Computed values

## L21 MnRu2Sb
optB86b-vdW+SOC results
D(E) averaged from about 0.2 eV below to about 0.2 eV above E_F: 0.651 states/eV per atom
highest spin moment of any atom: 3.409 μB
largest single-atom μ_orb (magnitude): 0.036 μB
observed: ordered moment 4.4 μB (for Mn, neutron diffraction)